Task: estimate the PET-MAD-S 1.6 (machine-learned potential) result for C3 Ge3 Hf2 Si4 in P3m1, #156 (remark: doubtful: it includes the strain energy of another functional's geometry).
Answer: formation enthalpy 0.19 eV per atom

Q: What does PBEsol give for O6 Si1 Te2 in P21/c, #14?
A: The density is 5.154 g/cm^3, the mean nearest-neighbour distance is 1.816 angstrom, the cell parameter a is 5.092 angstrom, the unit cell dimension b is 6.740 angstrom, the c is 8.652 angstrom and the lattice angle β of the conventional cell is 124.6 degrees.

Task: estimate the PBE result for Mo1 N2 Ta1 in Pmm2, #25.
Answer: formation enthalpy -0.73 eV per atom

Task: estimate the PBE+D3(BJ) result for B2 N1 P1 in P-6m2, #187.
Answer: bulk modulus K 91 GPa

Task: estimate the PBEsol0 result for B4 N6 Sc1 Y1 in Cm, #8.
Answer: calculated bandgap energy 3.95 eV

In the lab, Se (P3221) at ambient pressure shows a smallest direct gap of 1.95 eV (at an unstated temperature).
Task: estimate the HSE06 result for gray selenium (Se) (at 1 gigapascals).
Answer: calculated direct band gap 0.993 eV

Q: What does LDA give for L10 MnAl?
A: The magnetization M is 1.07 μB per atom.

Q: What does MACE-MPA-0 (machine-learned potential) give for Au2 Pd1 Sn1 in F-43m, #216 (remark: without LO-TO splitting)?
A: The highest phonon wavenumber at q = 0 (without LO–TO splitting) is 116 cm^-1.